Simulation summary

r²SCAN run on CsBC (P-6m2) (remark: without LO-TO splitting) finished: highest-frequency Γ mode without LO–TO splitting = 748 cm^-1
r2SCAN+D3(BJ)-ATM run on YNbO₄ (P2/c, No. 13) (remark: without LO-TO splitting) finished: highest-frequency Γ mode without LO–TO splitting = 808 cm^-1 [experiment: YNbO4 (M fergusonite (monoclinic), C2/c): highest zone-centre phonon = 815 cm⁻¹ (powder, Raman-active modes only, Raman spectroscopy)]
r²SCAN run on 1:2 ordered perovskite Ba₃CaTa₂O₉ (remark: without LO-TO splitting) finished: highest-frequency Γ mode without LO–TO splitting = 827 cm^-1
MACE-MPA-0 (machine-learned potential) run on AlRu2B2 (P4/mbm) (remark: doubtful: it relaxed to a cell whose proportions differ from the given one's by over 8%; without LO-TO splitting) finished: highest-frequency Γ mode without LO–TO splitting = 643 cm^-1
GGA-PBEsol run on ordered Sc₀.₇₅In₀.₂₅N (Pm3̄m, No. 221), pressurized to 3 GPa (remark: without LO-TO splitting) finished: highest-frequency Γ mode without LO–TO splitting = 542 cm^-1
PET-OMAD-S (machine-learned potential) run on ordered TaSi₀.₅Ge₁.₅ (Cm, No. 8) (remark: without LO-TO splitting) finished: highest-frequency Γ mode without LO–TO splitting = 286 cm^-1
GGA-PBEsol run on RbAuC₂ (P4/mmm, No. 123), uniaxial [001] strain of -3% (remark: without LO-TO splitting) finished: highest-frequency Γ mode without LO–TO splitting = 2103 cm^-1 [experiment: unstrained RbAuC2 (P4/mmm): highest zone-centre phonon = 1991 cm⁻¹ (powder, Raman)]
GGA-PBEsol run on ordered Mg₀.₈Hg₀.₂O (I4/m, No. 87) (remark: without LO-TO splitting) finished: highest-frequency Γ mode without LO–TO splitting = 578 cm^-1
GGA-PBEsol run on In2S3 (R-3c), +1% biaxial strain in the (10-10) plane, other dimensions held (remark: without LO-TO splitting) finished: highest-frequency Γ mode without LO–TO splitting = 322 cm^-1 [experiment: unstrained In2S3 (tetragonal defect spinel, I41/amd): highest zone-centre phonon = 367 cm⁻¹ (Raman scattering)]
r2SCAN+D3(BJ) run on YBiO2I2 (P4mm), +2% biaxial strain in the (001) plane (remark: without LO-TO splitting) finished: highest-frequency Γ mode without LO–TO splitting = 460 cm^-1
MACE-MPA-0 (machine-learned potential) run on Rb₂SrCdCl₆ (Fm3̄m, No. 225) (remark: without LO-TO splitting) finished: highest-frequency Γ mode without LO–TO splitting = 272 cm^-1
r²SCAN run on SrGaAlTe₄ (P4/nbm, No. 125) (remark: without LO-TO splitting) finished: highest-frequency Γ mode without LO–TO splitting = 328 cm^-1
HSE run on KNaCd2Bi2 (P4mm) (remark: without LO-TO splitting) finished: highest-frequency Γ mode without LO–TO splitting = 136 cm^-1
PET-OMat-S (machine-learned potential) run on L12 TiCo3 (Pm-3m), -1.2% biaxial strain in the (110) plane (remark: without LO-TO splitting) finished: highest-frequency Γ mode without LO–TO splitting = 302 cm^-1
PET-OMat-S (machine-learned potential) run on B20 RuGe, uniaxial [001] strain of -1% (remark: without LO-TO splitting) finished: highest-frequency Γ mode without LO–TO splitting = 288 cm^-1
r²SCAN run on CuHg₂BS₄ (I4̄, No. 82) (remark: without LO-TO splitting) finished: highest-frequency Γ mode without LO–TO splitting = 601 cm^-1
GGA-PBEsol run on ε-Fe, applied [0001]–[11̄00] shear of +0.75% (remark: without LO-TO splitting) finished: highest-frequency Γ mode without LO–TO splitting = 341 cm^-1
PET-MAD-S 1.6+D3(BJ) (machine-learned potential) run on RbNa₂CuO₂ (I4mm, No. 107) (remark: without LO-TO splitting) finished: highest-frequency Γ mode without LO–TO splitting = 623 cm^-1
SevenNet-0 (machine-learned potential) run on Sr₂CuO₃ (Immm, No. 71), +2.4% (001) biaxial strain (remark: without LO-TO splitting) finished: highest-frequency Γ mode without LO–TO splitting = 480 cm^-1
optPBE-vdW run on CsMgAgSe₂ (Cmme, No. 67) (remark: without LO-TO splitting) finished: highest-frequency Γ mode without LO–TO splitting = 327 cm^-1
HSE run on RbAcS₂ (P6₃/mmc, No. 194) (remark: without LO-TO splitting) finished: highest-frequency Γ mode without LO–TO splitting = 253 cm^-1
LDA run on MgC₂ (P4₂/mnm, No. 136) (remark: without LO-TO splitting) finished: highest-frequency Γ mode without LO–TO splitting = 1962 cm^-1
r²SCAN run on FeTe (P6₃/mmc, No. 194) (remark: without LO-TO splitting) finished: highest-frequency Γ mode without LO–TO splitting = 176 cm^-1
HSE run on Pb4CaTe5 (I4/mmm) (remark: without LO-TO splitting) finished: highest-frequency Γ mode without LO–TO splitting = 163 cm^-1
GGA-PBEsol run on ZnAsInS4 (Imma) (remark: without LO-TO splitting) finished: highest-frequency Γ mode without LO–TO splitting = 351 cm^-1
PET-OMAD-S (machine-learned potential) run on Pb₃CdTe₄ (Pmmm, No. 47), -2% (001) biaxial strain (remark: without LO-TO splitting) finished: highest-frequency Γ mode without LO–TO splitting = 115 cm^-1
GGA-PBEsol run on HfZr₅Al₃N₃ (Cm, No. 8), fixed HfZr₅Ga₃N₃ cell (remark: without LO-TO splitting) finished: highest-frequency Γ mode without LO–TO splitting = 549 cm^-1
GGA-PBEsol run on VNi5 (Cmmm) (remark: without LO-TO splitting) finished: highest-frequency Γ mode without LO–TO splitting = 289 cm^-1
r²SCAN run on Sr₂CuS₃ (Immm, No. 71) (remark: without LO-TO splitting) finished: highest-frequency Γ mode without LO–TO splitting = 321 cm^-1
HISS run on YAu₅ (P6̄2m, No. 189) (remark: without LO-TO splitting) finished: highest-frequency Γ mode without LO–TO splitting = 177 cm^-1
r²SCAN run on NiAs-type BaO (P63/mmc), -2.4% uniaxial strain along [1-100] (remark: without LO-TO splitting) finished: highest-frequency Γ mode without LO–TO splitting = 436 cm^-1 [experiment: unstrained BaO (Fm-3m): highest zone-centre phonon = 146 cm⁻¹ (infrared TO mode)]
r2SCAN+D3(BJ) run on Sn₂SSeTe₂ (P3m1, No. 156), +1% (0001) biaxial strain (remark: without LO-TO splitting) finished: highest-frequency Γ mode without LO–TO splitting = 271 cm^-1